Computed values

Formula  Space group  System  Theory  Remark  Result  experiment
c-ZrO2  -  pressure: 12 GPa  rigid-ion Morse (force field)  -  lowest zone-center optical phonon frequency (negative if imaginary) 484.3 cm^-1  -
h-BN  -  +0.75% isotropic strain within the (0001) plane  GFN1-xTB (tight binding)  without LO-TO splitting  highest Γ-point phonon frequency 1211 cm^-1  unstrained BN (hexagonal, P63/mmc): highest zone-centre phonon 1370 cm⁻¹ (Lorentz oscillator parameters from literature infrared data)
TiSnS4  I-4  +1.5% uniaxial strain along [001]  GW (G0W0@PBE)  -  computed lowest direct bandgap 2.353 eV  -
hcp Cu  -  -0.8% isotropic strain within the (0001) plane  MEAM (force field)  -  lowest zone-center optical phonon frequency (negative if imaginary) 107.1 cm^-1  -
ordered Sn0.125Ge0.25Si0.625  P3m1, trigonal  -  r²SCAN  -  cell length a 3.966 Å; length of lattice vector c 13.12 Å; density 3.759 g/cm3; mean nearest-neighbour distance 2.407 Å; min. Ge–1NN distance 2.421 Å; distance from Ge to its farthest first-shell neighbor 2.535 Å  -
PbSnO2  P4/nmm, tetragonal  -  PET-OMAD-S+D3(BJ) (machine-learned potential)  -  lowest zone-center optical phonon frequency (negative if imaginary) 43.93 cm^-1  -
Cd2Zn2S3Se  Pm, monoclinic  -  PBE+D3  -  average electron effective mass 0.12 m0  -
RbK2Mn2F7  I4/mmm, tetragonal  +1% isotropic strain within the (001) plane  MACE-MPA-0 (machine-learned potential)  not the ground state  strain energy 0.894 meV/atom; mean in-plane stress (negative in compression) 0.823 GPa  -
Sr2GaTaO6  I4/m, tetragonal  -0.5% isotropic strain within the (001) plane  PET-OMat-S+D3(BJ) (machine-learned potential)  -  volume 12.4 Å³ per atom  unstrained Sr2GaTaO6 (I4/m): volume 12.27 Å³/atom (298 K, diffraction)
In2GaTlSb4  Pm  -  PET-OMat-S (machine-learned potential)  -  K0 37 GPa  -
HfSn3O8  P-42m, tetragonal  pressure: 6 GPa  HSE06@PBE  -  computed lowest direct bandgap 3.590 eV  -
Bi4Ti3O12  I4/mmm  started as I4/mmm  r²SCAN  doubtful: it includes the strain energy of another functional's geometry  ΔHf -2.27 eV atom⁻¹  -
NbSe2Br2  C2/m, monoclinic  +3.6% isotropic strain within the (001) plane  r2SCAN+D3(BJ)-ATM  doubtful  ⟨ε∞⟩ 6.422; long-wavelength index of refraction (isotropic average) 2.534  -
W6Mo  Fmmm, orthorhombic  -  EAM (force field)  without LO-TO splitting  highest Γ-point phonon frequency 254 cm^-1  -
spinel CdCr2S4  Fd-3m  -  PBEsol  -  ΔHf -0.72 eV atom⁻¹  -
fcc Ti  -  -  LDA  -  density of states N(E) averaged over approximately EF ± 0.2 eV 1.586 states/eV per atom; average Fermi velocity 3.780 10⁵ m/s; Hill-averaged shear modulus GH 28.65 GPa; Young's modulus E in the Hill approximation 79.89 GPa; elastic modulus C11 138.3 GPa; elastic modulus C12 119.6 GPa  Ti (P63/mmc): shear modulus 45 GPa, Young's modulus 103 GPa (298 K, wire)
ordered CoGe0.25Si0.75  R3, rhombohedral  uniaxial strain ∥ [0001]: +1%  MACE-MPA-0 (machine-learned potential)  -  strain energy 1.056 meV/atom; axial stress under uniaxial loading (tensile positive) 3.018 GPa  -
cotunnite-type CaF2  -  -  PET-OMat-S (machine-learned potential)  -  volume 13.0 Å³ per atom  CaF2 (Fm-3m): volume 13.50 Å³/atom (100 K, diffraction)
NiAs-type NiSe  -  -  BLYP  -  volume 16.7 Å³ per atom  volume 15.51 Å³/atom (diffraction)
Pb2ZrTiO6  I4/m, tetragonal  +1.6% (001) biaxial strain, out-of-plane dimension fixed  LDA  -  computed lowest direct bandgap 2.230 eV  -
InYTe3  Cc, monoclinic  -  HSE06@PBE  -  computed bandgap 1.29 eV  -
Ni2Cu2N  P4/mmm, tetragonal  uniaxial strain ∥ [110]: +0.8%  r2SCAN+rVV10  -  magnetization M 0.14 Bohr magnetons per atom  -
alpha-CsCl  Pm-3m, cubic  +1.5% (001) biaxial strain, out-of-plane dimension fixed  r²SCAN  -  computed lowest direct bandgap 5.851 eV  unstrained CsCl (Pm-3m): band gap 8.3 eV
YSiGeNbSe8  I-4m2, tetragonal  -  MACE-MPA-0 (machine-learned potential)  -  volume 27.3 Å³ per atom  -
Cs2Pb2Cl3Br3  Cm, monoclinic  -1.6% isotropic strain within the (100) plane  LDA  -  cell length a 8.230 Å; b lattice parameter 7.824 Å; length of lattice vector c 11.15 Å; density 4.749 g/cm3; mean nearest-neighbour distance 2.968 Å; min. Cl–1NN distance 2.726 Å  -
chalcopyrite AgGaSe2  -  -  r²SCAN  -  volume 24.9 Å³ per atom  volume 24.42 Å³/atom (diffraction)
FeCo5  Cm  +3.6% shear strain between [001] and [010]  PBEsol  -  density of states N(E) averaged over approximately EF ± 0.2 eV 0.936 states/eV per atom; spin polarization ratio near the Fermi energy -52.63 %; maximum site-projected spin moment 2.401 μB; strain energy 3.620 meV/atom; τ 3.035 GPa  -
LaLuO3  P3m1, trigonal  -  PBEsol  -  εs 21.2  LaLuO3 (perovskite, Pnma): static permittivity 22 (single crystal)
Nb2Si2Ge3C  Fmm2, orthorhombic  -  PBE  -  electronic density of states at the Fermi level N(EF) 0.640 states/eV per atom  -
Hg4STe2Se  Pmm2, orthorhombic  -  r²SCAN  doubtful  ΔHf -0.18 eV atom⁻¹  -
ordered SnS1.25Se0.75  Cm, monoclinic  -2.4% isotropic strain within the (001) plane  PBEsol  -  distance from Sn to its farthest first-shell neighbor 2.691 Å; out-of-plane strain normal to (001) 1.020 %  -
ordered Mg0.5Zn0.5O  Cm, monoclinic  uniaxial strain ∥ [010]: +1.2%  r²SCAN  -  strain energy 0.612 meV/atom; axial stress under uniaxial loading (tensile positive) 1.430 GPa  -